First-principles data

compound; symmetry; system; method; remark; result; experiment
ordered In0.75Al0.25P0.875Sb0.125; R3m, no. 160; Sn dopant on an In site (SnIn) (site 2 of 6), 1 out of 18; GGA-PBEsol; -; calculated gap between filled and empty levels 0.000 eV; -
CoPd (10-10); P-3m1, no. 164; 6.8 Å slab; HSE; doubtful: it includes the strain energy of another functional's geometry; surface energy 1.61 J/m2; -
Pb3Zr2TiO9; P3m1, no. 156; -; HSE; -; "calculated widest gap near the Fermi level 4.018 eV; calculated gap between filled and empty levels 4.018 eV"; -
La2CdZnSbPO2; I212121, no. 24; -; r²SCAN; doubtful: it includes the strain energy of another functional's geometry; energy of mixing from La2CdZnSb2O2 and La2CdZnP2O2 in the P-4m2 structure 19.07 meV/atom; -
TiIrSi; P31m, no. 157; W dopant on a Ti site (WTi), 1 out of 9; DFT-LDA; doubtful: it includes the strain energy of another functional's geometry; substitution energy 1.81 eV; -
AlP3; -; (10-11) slab, thickness of about 10 Å, with substitution of the outermost Al by In; GGA-PBEsol; -; "mean distance to the nearest neighbour 2.275 Å; height between the outermost atoms 7.609 Å; distance from a replaced site to the nearest atom of the rest of the film 2.501 Å"; -
ferric oxide; R-3c, no. 167; -; N12-SX; -; largest spin moment on one atom 0.934 μB; Fe2O3 (α, corundum, R-3c): ordered moment 5 μB (for Fe)
strontium yttrium tantalate; P21/c, no. 14; Hf dopant on a Ta site (HfTa), 1 out of 4; PBE0; -; "calculated widest gap near the Fermi level 4.870 eV; net spin moment of the cell 1 μB; largest spin moment on one atom 0.249 μB"; undoped Sr2YTaO6 (P21/c): band gap 4.7 eV (powder, diffuse reflectance)
2H-molybdenum diselenide; P63/mmc, no. 194; Co dopant on a Mo site (CoMo), 1 out of 8; HSE; -; "calculated gap between filled and empty levels 0.165 eV; net spin moment of the cell 1 μB; largest spin moment on one atom 1.903 μB"; -
BaCa3Ir; R-3m; Sr substituting for Ba, 1 in 7; r²SCAN; -; "lattice constant a 8.030 Å; lattice constant c 9.831 Å; mean distance from the doped site to its 12 nearest neighbours 3.987 Å; change in volume per atom -0.290 %"; -
La2AuCu4Si3; C222, no. 21; Sb dopant on a Si site (SbSi) (4-fold site), 1 out of 9; WC; -; density of states within about 0.4 eV of the Fermi level 0.432 states/eV per atom; -
Y5CuGa4; P4/mmm, no. 123; -; PET-OMAD-S (machine-learned potential); -; "shear modulus (Hill average) 31.53 GPa; Young's modulus (Hill average) 81.86 GPa; elastic constant C11 95.12 GPa; elastic constant C12 47.81 GPa; elastic constant C13 59.68 GPa; elastic constant C33 84.32 GPa"; -
ZnGeSn2O6; R3, no. 146; In dopant on a Ge site (InGe), 1 out of 4; r²SCAN; -; "lattice constant a 5.422 Å; lattice constant c 14.30 Å; mean distance from the doped site to its 6 nearest neighbours 2.207 Å; change in volume per atom 1.531 %"; -
HfZr2N; R-3m, no. 166; F dopant on a N site (FN), 1 out of 7; HSE; doubtful: it includes the strain energy of another functional's geometry; substitution energy 0.17 eV; -
Mn3Re3Cd2Ge4; Cmmm, no. 65; -; GGA-PBEsol; -; formation energy 0.23 eV/atom; -
Y5AuCu4 (101); P4/mmm, no. 123; 10.2 Å slab; r²SCAN; -; work function 3.47 eV; -